Computed values

InTlF6 in R-3 was studied in DFT-r2SCAN, where its unit cell dimension a equals 5.241 Å, its calculated density equals 5.994 g cm⁻³ and its average nearest-neighbour interatomic distance equals 2.095 Å. Within rVV10, C<sub>3</sub>H<sub>12</sub>GaN in R3m (remark: doubtful) is found to have a unit cell dimension a of 9.069 Å and a lattice constant c of 6.569 Å. Experimentally, C3H12GaN (R3m) has a = 9.297, c = 6.665 Å (150 K, diffraction). Within r2SCAN+D3(BJ), GeBi<sub>6</sub>Te<sub>10</sub> in R-3m ((0001) in-plane biaxial strain of -2.4%) is found to have a unit cell dimension a of 4.262 Å, a lattice constant c of 107.5 Å, a calculated density of 7.669 g cm⁻³, an average nearest-neighbour interatomic distance of 3.045 Å, a minimum distance from Bi to its nearest neighbors of 3.032 Å and a maximum distance from Bi to its first-shell neighbors of 3.249 Å. Measurements on unstrained GeBi6Te10 (trigonal, R-3m) find a = 4.351, c = 101.874 Å (92 K) and a density of 7.769 g/cm³ (from X-ray cell). Within DFT-HSE06, Rb<sub>2</sub>Cu<sub>2</sub>STe in Amm2 is found to have a unit cell dimension a of 5.194 Å, a unit cell dimension b of 5.310 Å, a lattice constant c of 15.41 Å, a calculated density of 3.576 g cm⁻³, an average nearest-neighbour interatomic distance of 2.646 Å and a minimum distance from Te to its nearest neighbors of 2.453 Å. C<sub>4</sub>H<sub>2</sub>N<sub>10</sub>O<sub>7</sub> in Pc (pressurized to 1.5 GPa) was studied in rVV10, where its unit cell dimension a equals 7.702 Å, its unit cell dimension b equals 7.985 Å, its lattice constant c equals 8.555 Å, its calculated density equals 2.171 g cm⁻³, its average nearest-neighbour interatomic distance equals 1.247 Å and its minimum distance from C to its nearest neighbors equals 1.307 Å. When C4H2N10O7 (Pc) is measured, a = 7.8 Å (single crystal, 173 K, single-crystal XRD, on the paper's own axes). the Nd-Ni-Ga compound NdNi10Ga3 in Fmm2 was studied in DFT-PBE, where its unit cell dimension a equals 11.27 Å, its unit cell dimension b equals 11.35 Å and its lattice constant c equals 11.50 Å. MgZn<sub>4</sub>Se<sub>4</sub>Te in Imm2 ((001) in-plane biaxial strain of -2.4%) was studied in DFT-r2SCAN, where its unit cell dimension a equals 4.013 Å, its unit cell dimension b equals 4.014 Å, its lattice constant c equals 29.82 Å, its calculated density equals 5.042 g cm⁻³, its average nearest-neighbour interatomic distance equals 2.479 Å and its minimum distance from Zn to its nearest neighbors equals 2.454 Å. Within r2SCAN+D3(BJ), HfTa<sub>2</sub>S<sub>2</sub>Se<sub>4</sub> in P3m1 ((0001) in-plane biaxial strain of +3%) is found to have a unit cell dimension a of 3.575 Å, a lattice constant c of 19.49 Å, a calculated density of 7.086 g cm⁻³, an average nearest-neighbour interatomic distance of 2.608 Å, a minimum distance from S to its nearest neighbors of 2.573 Å and a maximum distance from S to its first-shell neighbors of 2.574 Å. the Mg-Au-Ga compound MgAu<sub>2</sub>Ga in P6<sub>3</sub>/mmc was studied in DFT-r2SCAN, where its unit cell dimension a equals 4.382 Å, its lattice constant c equals 8.688 Å, its calculated density equals 11.22 g cm⁻³ and its average nearest-neighbour interatomic distance equals 2.708 Å. In the lab, MgAu2Ga (P63/mmc) shows a = 4.402, c = 8.54 Å (297 K, X-ray diffraction). Ta3Cr2Mo4 in P-3m1 (+2.25% uniaxial strain along [1-100]) was studied in DFT-r2SCAN, where its unit cell dimension a equals 4.514 Å, its lattice constant c equals 8.060 Å, its calculated density equals 12.23 g cm⁻³, its average nearest-neighbour interatomic distance equals 2.649 Å, its minimum distance from Ta to its nearest neighbors equals 2.669 Å and its maximum distance from Ta to its first-shell neighbors equals 2.792 Å. Within DFT-r2SCAN, the Ti-Pt compound Ti<sub>5</sub>Pt in Cmmm (+2% uniaxial strain parallel to [010]) is found to have a unit cell dimension a of 4.364 Å, a unit cell dimension b of 14.04 Å, a lattice constant c of 3.243 Å, a calculated density of 7.260 g cm⁻³, an average nearest-neighbour interatomic distance of 2.728 Å and a minimum distance from Ti to its nearest neighbors of 2.718 Å. Fe<sub>2</sub>P<sub>2</sub>N<sub>3</sub>Br<sub>3</sub> in P1 was studied in rVV10, where its unit cell dimension a equals 5.457 Å, its unit cell dimension b equals 5.457 Å, its lattice constant c equals 8.306 Å, its calculated density equals 3.695 g cm⁻³ and its average nearest-neighbour interatomic distance equals 1.952 Å. Within HSE06+D3, C<sub>5</sub>H<sub>6</sub>N<sub>2</sub>O<sub>5</sub> in P-1 is found to have a unit cell dimension a of 5.862 Å, a unit cell dimension b of 6.750 Å, a lattice constant c of 9.473 Å, a calculated density of 1.756 g cm⁻³, an average nearest-neighbour interatomic distance of 1.113 Å and a minimum distance from C to its nearest neighbors of 1.078 Å. When it is measured, a = 5.899, b = 6.929, c = 9.592 Å (single crystal, 298 K, single-crystal X-ray diffraction, on the paper's own axes). Within HSE06+D3, CO2-III in Cmce (+0.75% biaxial strain in the (010) plane) is found to have a unit cell dimension a of 5.622 Å, a unit cell dimension b of 4.946 Å, a lattice constant c of 6.612 Å, a calculated density of 1.590 g cm⁻³, an average nearest-neighbour interatomic distance of 1.162 Å and a minimum distance from C to its nearest neighbors of 1.162 Å. When unstrained CO2 (solid, Pa-3) is measured, the density is 1.53 g/cm³. Within DFT-HSE06, Ga<sub>2</sub>Al<sub>2</sub>AsSb<sub>3</sub> in Pmm2 (Pm-ordered) is found to have a unit cell dimension a of 4.267 Å, a unit cell dimension b of 8.547 Å, a lattice constant c of 6.030 Å, a calculated density of 4.784 g cm⁻³ and an average nearest-neighbour interatomic distance of 2.572 Å. Within DFT-r2SCAN, the V-Au-Zn compound V<sub>2</sub>Au<sub>3</sub>Zn in P4/mmm is found to have a unit cell dimension a of 2.879 Å, a lattice constant c of 11.55 Å, a calculated density of 13.15 g cm⁻³ and an average nearest-neighbour interatomic distance of 2.786 Å. Within DFT-r2SCAN, the Mo-Ni compound Mo<sub>5</sub>Ni<sub>4</sub> in I4/mmm is found to have a unit cell dimension a of 8.196 Å, a lattice constant c of 3.567 Å, a calculated density of 9.902 g cm⁻³, an average nearest-neighbour interatomic distance of 2.581 Å, a minimum distance from Ni to its nearest neighbors of 2.575 Å and a maximum distance from Ni to its first-shell neighbors of 2.771 Å. Within DFT-r2SCAN, ScTaPt4Ga2 in P-6m2 is found to have a unit cell dimension a of 4.248 Å, a lattice constant c of 8.516 Å, a calculated density of 14.30 g cm⁻³, an average nearest-neighbour interatomic distance of 2.619 Å, a minimum distance from Pt to its nearest neighbors of 2.527 Å and a maximum distance from Pt to its first-shell neighbors of 2.934 Å. TiSnPtS<sub>6</sub> (titanium tin platinum sulfide) in P-31c was studied in r2SCAN+rVV10, where its unit cell dimension a equals 6.126 Å, its lattice constant c equals 11.68 Å, its calculated density equals 4.848 g cm⁻³ and its average nearest-neighbour interatomic distance equals 2.423 Å. Zr<sub>6</sub>IrSb<sub>2</sub> (zirconium iridium antimonide) in P-62m ((0001) in-plane biaxial strain of +2.4%) was studied in DFT-r2SCAN, where its unit cell dimension a equals 8.064 Å, its lattice constant c equals 3.597 Å, its calculated density equals 8.059 g cm⁻³, its average nearest-neighbour interatomic distance equals 2.889 Å, its minimum distance from Ir to its nearest neighbors equals 2.697 Å and its maximum distance from Ir to its first-shell neighbors equals 2.697 Å. Within DFT-r2SCAN, Y<sub>6</sub>As<sub>5</sub>S in C2/m ((001) in-plane biaxial strain of +1%) is found to have a unit cell dimension a of 7.147 Å, a unit cell dimension b of 12.38 Å, a lattice constant c of 7.039 Å, a calculated density of 5.328 g cm⁻³, an average nearest-neighbour interatomic distance of 2.897 Å and a minimum distance from Y to its nearest neighbors of 2.890 Å. InAl<sub>3</sub>S<sub>4</sub> (indium aluminum sulfide) in P6<sub>3</sub>mc ((0001) in-plane biaxial strain of +1%) was studied in HSE06+D3, where its unit cell dimension a equals 3.659 Å, its lattice constant c equals 32.45 Å, its calculated density equals 2.860 g cm⁻³, its average nearest-neighbour interatomic distance equals 2.368 Å, its minimum distance from Al to its nearest neighbors equals 2.330 Å and its maximum distance from Al to its first-shell neighbors equals 2.579 Å. Within DFT-PBEsol, NaAlSe<sub>2</sub> (sodium aluminum selenide) in I4/mcm is found to have a unit cell dimension a of 7.540 Å, a lattice constant c of 6.308 Å, a calculated density of 3.851 g cm⁻³ and an average nearest-neighbour interatomic distance of 2.602 Å. As measured, it has a = 7.76, c = 6.16 Å (diffraction cell quoted from ICSD 44704). Within DFT-PBEsol, hcp Ru in P6<sub>3</sub>/mmc is found to have a unit cell dimension a of 2.689 Å, a lattice constant c of 4.250 Å, a calculated density of 12.61 g cm⁻³ and an average nearest-neighbour interatomic distance of 2.632 Å. In the lab, Ru (P63/mmc) shows a = 2.71 Å (hcp) and a density of 12.3 g/cm³ (hcp, 300 K). Within DFT-r2SCAN, SnGe<sub>3</sub>SSe<sub>3</sub> in I4mm is found to have a unit cell dimension a of 5.709 Å, a lattice constant c of 11.56 Å, a calculated density of 5.339 g cm⁻³ and an average nearest-neighbour interatomic distance of 2.577 Å. Within DFT-r2SCAN, La<sub>4</sub>NiO<sub>8</sub> (lanthanum nickel oxide) in Cmmm (-0.5% uniaxial strain parallel to [001]) is found to have a unit cell dimension a of 5.312 Å, a unit cell dimension b of 12.72 Å, a lattice constant c of 5.281 Å, a calculated density of 6.907 g cm⁻³, an average nearest-neighbour interatomic distance of 2.094 Å and a minimum distance from Ni to its nearest neighbors of 1.827 Å. MgCdZn2Te4 in I-4m2 was studied in DFT-r2SCAN, where its unit cell dimension a equals 5.911 Å, its lattice constant c equals 11.70 Å, its calculated density equals 6.319 g cm⁻³ and its average nearest-neighbour interatomic distance equals 2.850 Å. Ca2Pd2Zn in Immm was studied in DFT-r2SCAN, where its unit cell dimension a equals 4.247 Å, its unit cell dimension b equals 5.726 Å, its lattice constant c equals 8.724 Å, its calculated density equals 5.611 g cm⁻³, its average nearest-neighbour interatomic distance equals 2.751 Å and its minimum distance from Ca to its nearest neighbors equals 3.012 Å. L21 Co<sub>2</sub>FeSi (+3% uniaxial strain parallel to [111]) was studied in DFT-PBEsol, where its unit cell dimension a equals 5.575 Å, its calculated density equals 7.742 g cm⁻³, its average nearest-neighbour interatomic distance equals 2.393 Å, its minimum distance from Fe to its nearest neighbors equals 2.397 Å, its maximum distance from Fe to its first-shell neighbors equals 2.464 Å and its average transverse strain equals -0.702 %. Experiment gives unstrained Co2FeSi (Fm-3m) a = 5.64 Å (298 K). Within HSE06+D3, C2F6Zn in P21/c (at 2 GPa) is found to have a unit cell dimension a of 4.626 Å, a unit cell dimension b of 6.889 Å, a lattice constant c of 8.391 Å, a calculated density of 3.097 g cm⁻³, an average nearest-neighbour interatomic distance of 1.429 Å and a mean first-shell distance at the F site of 1.362 Å. Within DFT-PBEsol, the Ti-Mn-Fe-Pt compound TiMnFePt in F-43m is found to have a unit cell dimension a of 5.987 Å, a calculated density of 10.95 g cm⁻³, an average nearest-neighbour interatomic distance of 2.592 Å, a minimum distance from Pt to its nearest neighbors of 2.592 Å and a maximum distance from Pt to its first-shell neighbors of 2.592 Å. Within DFT-r2SCAN, Al<sub>3</sub>GaNPAs<sub>2</sub> in Cm is found to have a unit cell dimension a of 7.510 Å, a unit cell dimension b of 7.499 Å, a lattice constant c of 6.448 Å, a calculated density of 3.883 g cm⁻³, an average nearest-neighbour interatomic distance of 2.132 Å and a lattice angle β of the conventional cell of 125.5 °.